DFT results

## VBa2N3 (space group Cmce)
r2SCAN results
elongation of the equilibrium shape: 1.26
flatness of the equilibrium shape: 1.52
share of the equilibrium shape on its main form of face: 46 %
mean surface energy of the equilibrium shape: 0.72 J/m²
formation energy of a 5 nm particle: -1.177 eV per atom
sphericity of the equilibrium shape: 0.819

## Sn5Au3Sr2 (space group Cmc2_1)
r2SCAN+rVV10 results
shear modulus: 19 GPa
Young's modulus: 52 GPa

## NbZr3C2N2 (space group R-3m), (01-18) face
r2SCAN results
remark: on (01−18), N next to Zr, H to N and Zr
barrier to splitting adsorbed NH3 in r2SCAN: 0.81 eV
transition-state energy for splitting NH3 in r2SCAN: -0.041 eV

## wurtzite ZnSe (space group P6_3mc)
r2SCAN+rVV10 results
shear modulus: 29 GPa
Young's modulus: 77 GPa
observed: ZnSe (F-43m): shear modulus = 29.1 GPa, Young's modulus = 75.4 GPa (polycrystal, ultrasonic pulse-echo overlap)

## MoNpBa2O6 (space group I4/m)
r2SCAN+U results
density: 7.67 g/cm³
energy above competing phases: -4 meV/atom

## Sc7V8MoO32 (space group C2)
r2SCAN results
volume: 10 Å³ per atom

## GaMg3Ba (space group I4mm)
r2SCAN results
volume: 29 Å³ per atom

## cubic FeSrO3
r2SCAN+U results
largest atomic moment: 3.50 μB
magnetisation: 0.82 T
size of the spin polarisation at Fermi level: 97 %
lead of parallel spins over the best other order: 28 meV per magnetic atom
observed: ordered moment = 2.7 μB (cubic perovskite, for Fe, 77 K, stoichiometric, helical order), saturation moment per atom = 0.7 μB (in a saturating field, 4 K, pulsed-field magnetization along [111])

## WNb (space group Cmmm)
r2SCAN results
bulk modulus: 244 GPa

## antiperovskite PbCa3O (space group Pm-3m), (1 1 0) face
r2SCAN+rVV10 results
work function: 2.0 eV
observed: PbCa3O (Pm-3m): work function = 3.5 eV (single crystal, (001) face, UPS)

## ZnMg2S3 (space group Cc), C incorporated on the S sublattice
r2SCAN, against HSE06's band edges results
defect's donor level, below the conduction-band bottom: 3.17 eV
defect's acceptor level, above the valence-band top: 1.86 eV
defect's deepest level, from the nearer band edge: 1.86 eV

## CrTeSe4 (space group P2/m)
r2SCAN+rVV10 results
density: 5.73 g/cm³
energy above competing phases: 13 meV/atom
cohesive energy: 3.18 eV/atom
states at Fermi level: 0.27 per eV per atom

## Rh4FeSi2 (space group Pnma), (0 1 1) face
r2SCAN results
work function: 4.8 eV

## SnAc2Te (space group I4_1/amd)
r2SCAN+rVV10 results
formation energy: -1.4 eV per atom

## RuNaOBr4 (space group C2/m)
r2SCAN+rVV10 results
barrier to sliding: 4.92 meV/Å²
barrier to sliding, at the harder gap if there are two: 4.92 meV/Å²

## RuInO4 (space group I4_1md), (1 1 0) face
r2SCAN results
surface energy: 1.2 J/m²

## HgTi (space group P4/mmm)
r2SCAN results
largest atomic moment: 1.00 μB
magnetisation: 0.00 T
size of the spin polarisation at Fermi level: 0.00 %
lead of parallel spins over the best other order: -6 meV per magnetic atom

## hafnon (HfSiO4), (1 0 0) face
r2SCAN+rVV10 results
surface energy: 1.4 J/m²

## Ag2PbS3 (space group Cmc21)
r2SCAN results
bulk modulus: 51 GPa

## orthorhombic Sb2Se3 (space group Pnma)
r2SCAN results
formation energy: -0.3 eV per atom
observed: formation enthalpy = -127.6 kJ/mol (orthorhombic, 298 K)

## Ti3Co20B6 (space group Fm-3m)
PBEsol results
shear modulus: 124 GPa
Young's modulus: 323 GPa

## AlV2C MAX phase (space group P6_3/mmc), isolated N solute atom
r2SCAN results
heat of solution of N on C's site: -2.82 eV
heat of solution of N on C's site at saturation: 0.02 eV
change of volume by one atom of N on C's site: -1.6 Å³

## RuV2 (space group I4/mmm), (1 0 5) face
r2SCAN results
surface energy: 3.2 J/m²

## Zn15Ag2Th2 (space group R-3m), (11-20) face
r2SCAN results
surface energy: 1.3 J/m²

## Hg4SiSe6 (space group Cc), (1 0 0) face
r2SCAN+rVV10 results
surface energy: 0.3 J/m²

## Ti6Sr2O13 (space group C2/m)
r2SCAN+U results
bulk modulus: 134 GPa

## TiAlFeO5 (space group Cmc2_1)
r2SCAN+U results
largest atomic moment: 3.88 μB
magnetisation: 0.00 T
lead of parallel spins over the best other order: -95 meV per magnetic atom

## La2MgBi2 (space group I4/mmm)
r2SCAN results
shear modulus: 27 GPa
Young's modulus: 69 GPa

## ZrTiAl (space group P63/mmc), no spin
r2SCAN results
density: 4.92 g/cm³
cohesive energy: 4.97 eV/atom
states at Fermi level: 0.90 per eV per atom

## Sb2OF8 (space group P2/c), (10-2) surface
r2SCAN+rVV10 results
remark: may be polar
surface energy: 0.3 J/m²

## Zn2PdTi3 (space group P4/mmm)
r2SCAN+rVV10 results
calculated band gap: 0.0 eV

## LiMn2I6 (space group P-31m)
r2SCAN+rVV10 results
magnetic moment: 1.0 μB per atom